Calculated properties

W3MoS4Te4 in P3m1; rVV10; volume 22.3 Å³ per atom
ZnSnSb2 in I-42d, +0.75% biaxial strain in the (110) plane; GAM; volume 35.0 Å³ per atom
In1 Re1 in No. 191; AM05; volume 20.0 Å³ per atom
Mo1 O8 V2 in No. 35, ε_[100] = +2%, uniaxial; DFT-PBEsol; volume 13.0 Å³ per atom; vs observed: unstrained Mo1 O8 V2 (Cmm2): volume 13.18 Å³/atom (diffraction)
Cu1 S3 Sr2 in No. 71; DFT-r2SCAN; volume 23.6 Å³ per atom
MgSO4 in I-4; DFT-r2SCAN; volume 17.0 Å³ per atom; vs observed: MgSO4 (Pnma): volume 11.35 Å³/atom (diffraction)
BeO in P42/mnm, +1.2% biaxial strain in the (100) plane; DFT-PBEsol; volume 7.3 Å³ per atom; vs observed: unstrained BeO (P42/mnm): volume 6.97 Å³/atom (diffraction)
CsMg4Bi3 in P4/mmm; DFT-PBEsol; volume 32.8 Å³ per atom